Simulation summary

Q: What does r2SCAN-L give for Hf2CS [R-3m] (on the lattice of Hf2CSe)?
A: The D(E) averaged from about 0.2 eV below to about 0.2 eV above E_F is 0.322 states/eV per atom and the Fermi velocity averaged over the Fermi surface is 3.791 10⁵ m/s.

Task: estimate the vdW-DF3-opt2 result for PdSb2 [Pnnm] (-2.4% uniaxial strain along [010]).
Answer: D(E) averaged from about 0.2 eV below to about 0.2 eV above E_F 0.383 states/eV per atom, energy difference ΔE with respect to the unstrained lattice 5.480 meV/atom and stress along the uniaxial loading direction (positive for tension) -3.134 GPa

Task: estimate the r2SCAN+SOC result for BaPt2Zn2 [I4/mmm] (at 3 GPa).
Answer: D(E) averaged from about 0.2 eV below to about 0.2 eV above E_F 0.366 states/eV per atom

Q: What does r2SCAN+SOC give for CuGaLu [P6_3/mmc]?
A: The D(E) averaged from about 0.2 eV below to about 0.2 eV above E_F is 0.448 states/eV per atom.

Q: What does HSE06 give for CuO2Y2 [I4/mmm]?
A: The D(E) averaged from about 0.2 eV below to about 0.2 eV above E_F is 0.167 states/eV per atom, the polycrystalline shear modulus in the Voigt-Reuss-Hill approximation is 32.47 GPa, the E_VRH is 85.50 GPa, the C11 is 148.7 GPa, the C12 is 67.32 GPa and the C13 is 36.60 GPa.

Q: What does SG4 give for AuBaIn [P-6m2] (on the lattice of BaPdIn)?
A: The D(E) averaged from about 0.2 eV below to about 0.2 eV above E_F is 0.627 states/eV per atom, the Fermi velocity averaged over the Fermi surface is 5.575 10⁵ m/s, the unscreened plasma energy averaged over polarisation directions is 4.750 eV, the ħω_p,ab is 4.922 eV, the ħω_p,c is 4.388 eV and the product of resistivity and electron mean free path, averaged over directions is 15.01 10⁻¹⁶ Ω m².

Q: What does optB86b-vdW give for Au3Sn [Pmmn]?
A: The D(E) averaged from about 0.2 eV below to about 0.2 eV above E_F is 0.247 states/eV per atom.

Q: What does r2SCAN+SOC give for IrNiSi2 [Pmc21]?
A: The D(E) averaged from about 0.2 eV below to about 0.2 eV above E_F is 0.305 states/eV per atom.

Task: estimate the LDA result for Co3Ti4W [P4/mmm].
Answer: D(E) averaged from about 0.2 eV below to about 0.2 eV above E_F 0.965 states/eV per atom

Q: What does HSE06 give for ordered Ga0.5In0.5SbTe3 [Imm2]?
A: The D(E) averaged from about 0.2 eV below to about 0.2 eV above E_F is 0.339 states/eV per atom.

Task: estimate the LAK result for L12 GeMn3 (-1.2% uniaxial strain along [001]).
Answer: D(E) averaged from about 0.2 eV below to about 0.2 eV above E_F 0.985 states/eV per atom, Fermi velocity averaged over the Fermi surface 3.680 10⁵ m/s, spin polarization around the Fermi energy -62.85 % and highest spin moment of any atom 3.917 μ_B
In the lab, unstrained GeMn3 (Pm-3m) shows an ordered moment of 0.87 μB (powder, for Mn, saturation magnetisation per Mn).

Task: estimate the BLYP result for CuPtW [P-6m2] (on the lattice of NbPtCu).
Answer: D(E) averaged from about 0.2 eV below to about 0.2 eV above E_F 0.465 states/eV per atom and Fermi velocity averaged over the Fermi surface 4.860 10⁵ m/s

Task: estimate the r2SCAN result for Al4AsBa2Si3 [P-4m2].
Answer: D(E) averaged from about 0.2 eV below to about 0.2 eV above E_F 0.297 states/eV per atom

Q: What does HSE06 give for MgRh5 [P-62m] (+2% biaxial strain in the (0001) plane)?
A: The D(E) averaged from about 0.2 eV below to about 0.2 eV above E_F is 0.627 states/eV per atom, the energy difference ΔE with respect to the unstrained lattice is 13.90 meV/atom and the average in-plane stress (tensile positive) is 7.747 GPa.

Task: estimate the r2SCAN+rVV10 result for AlB [R-3m].
Answer: D(E) averaged from about 0.2 eV below to about 0.2 eV above E_F 0.182 states/eV per atom, Fermi velocity averaged over the Fermi surface 13.78 10⁵ m/s, unscreened plasma energy averaged over polarisation directions 9.833 eV, ħω_p,ab 9.943 eV, ħω_p,c 9.611 eV and product of resistivity and electron mean free path, averaged over directions 7.702 10⁻¹⁶ Ω m²

Q: What does TM give for Al2BaZn2 [I4/mmm]?
A: The D(E) averaged from about 0.2 eV below to about 0.2 eV above E_F is 0.429 states/eV per atom.

Q: What does r2SCAN+SOC give for Al4GaGePt2 [P-6m2]?
A: The D(E) averaged from about 0.2 eV below to about 0.2 eV above E_F is 0.236 states/eV per atom.

Q: What does MS-B86bl give for InSc2Zr [Pmmm] (remark: doubtful: the average over energy may be far from the value at the Fermi level itself, and can even change the other way)?
A: The D(E) averaged from about 0.2 eV below to about 0.2 eV above E_F is 1.107 states/eV per atom.

Task: estimate the HSE06 result for C3Si5 [R3m] (+2% uniaxial strain along [0001]) (remark: doubtful: the cell isn't fully relaxed).
Answer: D(E) averaged from about 0.2 eV below to about 0.2 eV above E_F 0.171 states/eV per atom, energy difference ΔE with respect to the unstrained lattice 5.718 meV/atom and stress along the uniaxial loading direction (positive for tension) 6.531 GPa

Q: What does HISS give for CO3Rb [R-3c] (on the lattice of CsCO3) (remark: doubtful: the average over energy may be far from the value at the Fermi level itself, and can even change the other way)?
A: The D(E) averaged from about 0.2 eV below to about 0.2 eV above E_F is 1.114 states/eV per atom.

Task: estimate the HSE06 result for AuLa2Si2Zn [P-6m2].
Answer: D(E) averaged from about 0.2 eV below to about 0.2 eV above E_F 0.661 states/eV per atom

Task: estimate the vdW-DF3-opt2 result for Br2OOs [Immm] (on the lattice of OsOCl2).
Answer: D(E) averaged from about 0.2 eV below to about 0.2 eV above E_F 0.245 states/eV per atom and Fermi velocity averaged over the Fermi surface 7.395 10⁵ m/s

Q: What does LDA give for Ta2PdSi2 [Immm]?
A: The D(E) averaged from about 0.2 eV below to about 0.2 eV above E_F is 0.290 states/eV per atom.

Q: What does PBEsol give for La2AlSi [Pmc21]?
A: The D(E) averaged from about 0.2 eV below to about 0.2 eV above E_F is 0.988 states/eV per atom, the polycrystalline shear modulus in the Voigt-Reuss-Hill approximation is 30.61 GPa, the E_VRH is 78.54 GPa, the Poisson's ratio (Voigt–Reuss–Hill average) is 0.283, the polycrystalline P-wave velocity is 4.392 km s⁻¹ and the speed of sound (shear waves, polycrystal) is 2.416 km s⁻¹.